Calculated properties

1. YIn(AsO$_{4}$)$_{2}$ (space group I$\bar{4}$m2), compare: mixture: DFT (LDA) calculated band gap in LDA 2.78 eV
2. Ti$_{5}$VC$_{6}$ (titanium vanadium carbide) (space group C2/m), compare: elements: DFT (LDA) calculated band gap in LDA 0.00 eV
3. Cu$_{3}$Nb$_{2}$O$_{8}$ (copper niobium oxide) (space group P$\bar{1}$), compare: mixture: DFT (LDA) calculated band gap in LDA 0.00 eV; vs measured: Cu3Nb2O8 (P-1): band gap 2.5 eV (film, 145 nm, 295 K, UV-vis absorption edge)
4. C16 Zr2Ni (space group I4/mcm), compare: mixture: DFT (LDA) calculated band gap in LDA 0.00 eV; vs measured: band gap 0 eV (a metal, no gap)
5. NaLi6Au5 (space group Immm), compare: mixture: DFT (LDA) calculated band gap in LDA 0.00 eV
6. L12 TiCo3 (space group Pm-3m), compare: mixture: DFT (LDA) calculated band gap in LDA 0.00 eV
7. LiPt7 (space group Fm-3m), compare: mixture: DFT (LDA) calculated band gap in LDA 0.00 eV